compound; symmetry; case; experimental value; method; remark; result
IrRh2Al3; C2/m; -; -; DFT-PBEsol; doubtful; electronic density of states near the Fermi level (within about 0.4 eV) 0.280 states/eV per atom
VTaC2; P4/mmm; -; -; SevenNet-l3i5 (machine-learned potential); -; bulk modulus B 318 GPa
NbSnSe4; P-3m1; neutral Se vacancy (next to 3 Sn), 24-atom cell; -; r2SCAN+D3(BJ); -; electronic density of states near the Fermi level (within about 0.4 eV) 0.368 states/eV per atom
CrBr3; -; sheet; -; DFT-PBE; doubtful; electron band mass 6.54 m0
beta-gallium monosulfide; -; neutral V_Ga center, 32-atom cell, Ga-rich; -; SevenNet-l3i5+D3(BJ) (machine-learned potential); -; E_form 2.9 eV
(0001)-oriented Pb3Sn surface; P63/mmc; 14.1 Å film; -; DFT-PBEsol; -; surface energy γ 0.4 J/m^2
Pb2SSe; R-3m; (11-20) surface, 8.5 Å film; -; WC; -; valence band maximum below the vacuum level 4.7 eV
GeSb2Te4 (GST-124); R3m; sheet, 2 layers; -; rev-vdW-DF2; -; "average distance from each atom to its closest neighbor 2.987 Å; thickness between the outermost atoms 24.98 Å; average spacing between adjacent layers 13.90 Å"
CrN; I4/mmm; neutral N vacancy, 32-atom cell; -; LAK; -; "total spin magnetic moment of the cell 0.270 Bohr magnetons; highest spin magnetic moment among all atomic sites 2.865 Bohr magnetons"
Bi3Sb3Se3TeS5; -; sheet; -; DFT-HSE06; -; theoretical energy band gap 1.3 eV
ZrWS3Se; P3m1; Fe_W center, 1 in 4; -; rev-vdW-DF2; -; "spin polarization P close to the Fermi level 21.70 %; total spin magnetic moment of the cell 1.78 Bohr magnetons; highest spin magnetic moment among all atomic sites 1.641 Bohr magnetons"
HfGeSi4N8; R3m; -; -; DFT-PBE; -; electron band mass 0.34 m0
Sb2SSeTe; Pm; sheet, 3 layers; -; PBE+D3(BJ); doubtful: the gap is so narrow that the bands may be crossed or inverted; theoretical E_g (direct) 0.210 eV
InSb (indium monoantimonide); P4/nmm; sheet, 1 layer; InSb (zincblende, F-43m): work function = 4.8 eV (300 K); DFT-PBE; doubtful; work function Φ 4.6 eV
HfSiO4 (hafnium(IV) silicate); I41/amd; (110) surface plane, 9.4 Å film; -; DFT-r2SCAN; doubtful: it includes the strain energy of another functional's geometry; surface energy γ 1.5 J/m^2
Sn2GeSi5; R3m; As substituting for Si (site 5 of 5), 1 in 20; -; PET-OMat-S (machine-learned potential); -; energy of substitution 0.1 eV
FeAl2B6; C2/m; neutral V_B center (site 1 of 3), 27-atom cell, from the pure elements; -; MACE-MPA-0 (machine-learned potential); -; E_form 1.2 eV
In3Al2P5; I-4m2; (100) surface, 8.1 Å film; -; DFT-PBEsol; -; valence band maximum below the vacuum level 5.3 eV
SrSnO2; P21/c; -; -; DFT-PBEsol; -; m_h* (harmonic average over directions) 0.587 m0
BiSb3SeTe5; Cm; neutral Te_Sb center (site 1 of 3), 30-atom cell, from the pure elements; -; r2SCAN+rVV10; doubtful; E_form 1.1 eV
Cs2MgCdBr6; P-3m1; -; -; PET-MAD-S 1.6+D3(BJ) (machine-learned potential); -; "G_Hill 6.05 GPa; modulus of elasticity (Hill average) 16.17 GPa; highest Γ-point phonon frequency of the simulation cell 273.5 cm-1; enthalpy of mixing ΔH_mix from the P63/mmc end members CsCdBr3 and CsMgBr3 1.957 meV atom⁻¹; Poisson's ratio from the Hill-averaged bulk and shear moduli 0.336"
Al2NP; P3m1; Hg_Al center (3-fold site), 1 in 18; -; DFT-PBE; -; energy of substitution 2.0 eV
(11-20)-oriented Hf2Zr2N3 surface; R3m; 6.4 Å film; -; DFT-r2SCAN; doubtful: it includes the strain energy of another functional's geometry; surface energy γ 2.4 J/m^2
Pd2Si (dipalladium silicide); I4/mmm; neutral Si_Pd center, under +1.5% of biaxial strain in the (001) plane, 24-atom cell, Si-rich; -; DFT (LDA); doubtful: it includes the strain energy of another functional's geometry; E_form 0.8 eV
Sc4O3S3; R32; -; -; DFT-r2SCAN; -; ΔE_f -2.8 eV/atom
WMoS4; P-6m2; under +2% of biaxial strain in the (0001) plane; unstrained WMoS4 (alloy, P63/mmc): band gap = 1.4 eV (photoluminescence at ambient conditions); DFT-HSE06; -; "theoretical maximum gap around the Fermi energy 1.103 eV; theoretical E_LUMO − E_HOMO 1.103 eV"
BiIr2NbS8; Pmn21; sheet, 2 layers; -; r2SCAN+D3(BJ); -; "average distance from each atom to its closest neighbor 2.416 Å; thickness between the outermost atoms 8.966 Å; average spacing between adjacent layers 5.766 Å"
(010)-oriented Nb2AsP surface; Imm2; 6.9 Å film; -; rev-vdW-DF2; -; theoretical energy band gap 0.0 eV
chalcopyrite magnesium silicon arsenide; I-42d; neutral Mg_Si center, 32-atom cell; -; DFT-PBEsol; doubtful: the moment doesn't fit the electron count, so bands are partly filled on this k-mesh; "total spin magnetic moment of the cell 1.123 Bohr magnetons; highest spin magnetic moment among all atomic sites 0.073 Bohr magnetons"
(100)-oriented Si3GeSn2 surface; Imm2; 8.3 Å film, hydrogen-capped; -; DFT-HSE06; -; theoretical E_g (direct) 1.418 eV
(010)-oriented VNbO4 surface; P21/c; 4.7 Å film; -; r2SCAN+D3(BJ); -; highest spin magnetic moment among all atomic sites 1.377 Bohr magnetons
In2O3 (diindium trioxide); R3m; neutral V_O center (site 3 of 3), 35-atom cell, O-rich; -; PBEsol+D3; -; E_form 3.4 eV